Computed values

When CrVO3 in R3c is calculated with PET-OMat-S (machine-learned potential) (remark: not the ground state), the volume is 10.5 Å³/atom.
We ran vdW-DF2 on a (010)-oriented molybdenum diphosphide surface in Cmc21, orthorhombic (11.1-Å-thick slab) and found that its calculated band gap is 0.00 eV. As measured, bulk MoP2 (orthorhombic Cmc21) has a band gap of 0 eV (metallic, no gap).
When a neutral As-on-P antisite in InGaPAs in Pmm2 (32-atom cell, from the pure elements) is calculated with LDA (remark: doubtful: it includes the strain energy of another functional's geometry), the defect formation energy is 0.02 eV.
We ran PBE on a free-standing 2D crystal of 1T-titanium diselenide in P-3m1, trigonal (2-layer-thick film) and found that its work function is 5.36 eV.
When an Al_Mo center in 2H-molybdenum diselenide (+3% biaxial strain in the (0001) plane, 1/8 doping) is calculated with PBE+D3(BJ), the lattice constant a is 3.377 Å, the lattice constant c is 12.51 Å, the mean distance from the doped site to its 6 nearest neighbours is 2.552 Å and the change in volume per atom is -0.525 %.
When the (110) surface of YAuPb in F-43m (4.8 Å film) is calculated with PBEsol, the mean distance to the nearest neighbour is 2.813 Å, the distance between the film's outermost nuclei is 2.691 Å and the shortest distance between two atoms is 2.733 Å.
We ran PBE on a Sb_Si center (site 2 of 2) in ordered Ge0.5Si2.5N4 in I-4, tetragonal (site fraction 1/10) and found that its lattice constant a is 6.636 Å, its lattice constant c is 6.761 Å, its mean distance from the doped site to its 4 nearest neighbours is 2.115 Å and its change in volume per atom is 4.843 %.
We ran PBE0@PBE on a neutral Ge_Sn center in ordered Sn0.5Ge0.5O in P4/nmm, tetragonal (biaxially strained by -0.75% in the (001) plane, cell of 32 atoms) and found that its calculated widest gap near the Fermi level is 2.159 eV and its calculated gap between filled and empty levels is 2.159 eV.
We ran PBE on an O_N center (site 1 of 3) in In2Al2N3As in Pm, monoclinic (8.33% O-doped) and found that its calculated gap between filled and empty levels is 0.000 eV.
We ran PBE on Cd6Te3SSe2 in Cm, monoclinic and found that its energy of formation is -0.53 eV/atom.
We ran LDA on a C_N center in gamma-germanium(IV) nitride (site fraction 1/16) (remark: doubtful: it includes the strain energy of another functional's geometry) and found that its substitution energy is 3.74 eV.
We ran PBE on the (001) surface of Ruddlesden-Popper Ba2SnO4 in I4/mmm (6.6 Å film) and found that its surface energy is 0.60 J/m2.
When HfZr2Ni3Al3 intermetallic in Amm2, orthorhombic is calculated with LDA (remark: doubtful: it includes the strain energy of another functional's geometry), the energy of mixing from ZrNiAl and HfNiAl in the P-62m structure is 0.269 meV/atom.
When YScIn2N4 (yttrium scandium indium nitride) in R3m, rhombohedral is calculated with PBEsol, the lattice constant a is 3.314 Å and the lattice constant c is 31.92 Å.
When titanium orthosilicate in I41md, tetragonal is calculated with PBE, the hole mass (harmonic mean over directions) is 1.585 m_e and the highest zone-centre vibration of the computed cell is 848.6 cm⁻¹.
When Hf3N2O3 in Cmcm, orthorhombic is calculated with LDA (remark: doubtful: it includes the strain energy of another functional's geometry), the energy of formation is -3.13 eV/atom.
We ran r2SCAN on a neutral Vac_Cr center (site 2 of 4) in ordered Cr2S1.5Se1.5 in R3, rhombohedral (30-site supercell) and found that its mean outward shift of the defect site's first shell of neighbours is -0.003 Å and its largest shift of a host atom is 0.188 Å.
We ran PET-OMat-S+D3(BJ) (machine-learned potential) on a Sn_Ga center (next to 1 Ga and 3 Te) in ordered In0.25Ga0.75Te0.5Se0.5 in P3m1, trigonal (site fraction 1/12) and found that its substitution energy is 0.68 eV.
We ran r2SCAN on Co3Al2GeO8 in Imm2, orthorhombic (remark: doubtful) and found that its density of states within about 0.4 eV of the Fermi level is 0.292 states/eV per atom and its spin polarisation near the Fermi level is -39.31 %.
We ran MACE-MPA-0 (machine-learned potential) on TiSi3O8 in C2, monoclinic and found that its volume is 16.7 Å³/atom.
We ran PET-MAD-S 1.6 (machine-learned potential) on a free-standing 2D crystal of ordered NbMo0.5W0.5Se4 (remark: doubtful: the cells may differ in a second way, such as a distortion that only some of them made, so their differences needn't come from the stated change) and found that its energy of mixing from NbWSe4 and NbMoSe4 as such sheets is -0.907 meV/atom.
We ran LDA on a free-standing 2D crystal of Bi3Sb3Se3Te5S (remark: doubtful: it includes the strain energy of another functional's geometry) and found that its energy of mixing from BiSbSeTe2 and BiSbSeS2 as such sheets is -2.443 meV/atom.
When HfNbO4 (hafnium niobium oxide) in Pmmn, orthorhombic is calculated with PW91 (remark: doubtful), the density of states within about 0.4 eV of the Fermi level is 0.512 states/eV per atom.
When a free-standing 2D crystal of ordered W0.5Mo0.5Te2 in Pmn21, orthorhombic (2-layer-thick film) is calculated with rev-vdW-DF2, the density of states within about 0.2 eV of the Fermi level is 0.206 states/eV per atom.
We ran WC on ordered In0.6Al0.4P0.6As0.4 in R3m, rhombohedral and found that its hole mass (harmonic mean over directions) is 0.152 m_e.
When a neutral Vac_Si center in HfTaSi (hafnium tantalum silicide) in Pnma, orthorhombic (24-atom cell, μ_i = μ_i(pure element)) is calculated with SevenNet-0 (machine-learned potential), the defect formation energy is 3.54 eV.
When the (110) surface of Mn2CoPd in P4/mmm (4.1 Å film) is calculated with PBEsol, the surface energy is 2.13 J/m2.
We ran r2SCAN on the (001) surface of rock-salt ZrC in Fm-3m (11.7 Å film) and found that its work function is 4.07 eV. Experiment gives ZrC (Fm-3m) a work function of 3.8 eV.
When the (11-20) surface of TaP in P-6m2 (8.2 Å film) is calculated with PBEsol, the calculated band gap is 0.00 eV. Experiment gives bulk TaP (I41md) a band gap of 0 eV (metallic, no gap).
When titania-II is calculated with PBEsol, the calculated band gap is 2.65 eV. In the lab, TiO2 (Pbcn) shows an optical gap of 3.18 eV (nanostructure, roughly, taken as an indirect gap, at an unstated temperature, by EELS and diffuse reflectance, on a nanocrystalline powder).
We ran LDA on Cd4SO3 in Pm-3m and found that its shear modulus (Hill average) is 53.54 GPa, its Young's modulus (Hill average) is 142.9 GPa, its highest zone-centre vibration of the computed cell is 408.0 cm⁻¹, its Poisson's ratio (Hill average) is 0.334, its longitudinal speed of sound in a polycrystal is 5.232 km/s and its transverse speed of sound in a polycrystal is 2.611 km/s.
When a neutral Ge_i center in ordered GeS0.5Te0.5 in Cm, monoclinic (36-atom cell, μ_i = μ_i(pure element)) is calculated with PBEsol (remark: doubtful: it includes the strain energy of another functional's geometry), the defect formation energy is 0.77 eV.